First-principles data

PBEsol run on ordered In₀.₅Al₀.₅P [P3m1, no. 156] finished: volume = 22.8 Å^3/atom
PET-OMat-S (machine-learned potential) run on cubic BAs, at a pressure of 2.5 GPa finished: volume = 13.7 Å^3/atom; vs lab value: BAs (F-43m) at ambient pressure: volume 13.63 Å³/atom (diffraction)
PET-OMat-S (machine-learned potential) run on beta-Li₃N finished: volume = 8.6 Å^3/atom; vs lab value: Li3N (P6/mmm): volume 11.36 Å³/atom (diffraction)
PET-MAD-S 1.6 (machine-learned potential) run on w-InN, at a pressure of 4.5 GPa finished: volume = 15.1 Å^3/atom; vs lab value: InN (P63mc) at ambient pressure: volume 15.39 Å³/atom (diffraction)
PET-OMAD-S (machine-learned potential) run on cubic perovskite KZnF₃ finished: volume = 13.3 Å^3/atom; vs lab value: volume 13.29 Å³/atom (diffraction)
PBEsol run on rocksalt MgO, at a pressure of 3 GPa finished: volume = 9.2 Å^3/atom; vs lab value: MgO (Fm-3m) at ambient pressure: volume 9.34 Å³/atom (diffraction)
PBEsol run on BaHg [Pm3̄m, no. 221] finished: volume = 34.1 Å^3/atom
Tersoff (force field) run on ordered Si₀.₅Ge₀.₅ [Pmma, no. 51], (001) biaxial strain, ε = -1.5% finished: volume = 20.9 Å^3/atom
PBEsol run on TaMoN₂ [P6̄m2, no. 187] finished: volume = 10.2 Å^3/atom
LDA run on rocksalt YN [Fm3̄m, no. 225] finished: volume = 13.9 Å^3/atom; vs lab value: volume 14.65 Å³/atom (diffraction)
PBE run on rock-salt NbC [Fm-3m], at 2.5 GPa finished: volume = 11.3 Å^3/atom; vs lab value: NbC (Fm-3m) at ambient pressure: volume 11.16 Å³/atom (diffraction)
PET-MAD-S 1.6 (machine-learned potential) run on 3R-CaSi₂ [R3̄m, no. 166], at a pressure of 4 GPa finished: volume = 21.2 Å^3/atom; vs lab value: CaSi2 (P-3m1) at ambient pressure: volume 22.25 Å³/atom (diffraction)